PBEsol+DMFT predicts that FeNi2S4 [C2/m] has a theoretical band gap of 0.0 eV. WC gives La2AgHg [#225] a mean carrier speed at the Fermi energy of 3.615 10⁵ m/s. rSCAN predicts that NaHg [#166] has a theoretical band gap of 0.0 eV. PET-OMAD-S (machine-learned potential) predicts that K4HgP2 [#166] has a volume per atom of 35 Å³ per atom. Experimentally, it has a volume of 35.78 Å³/atom (diffraction).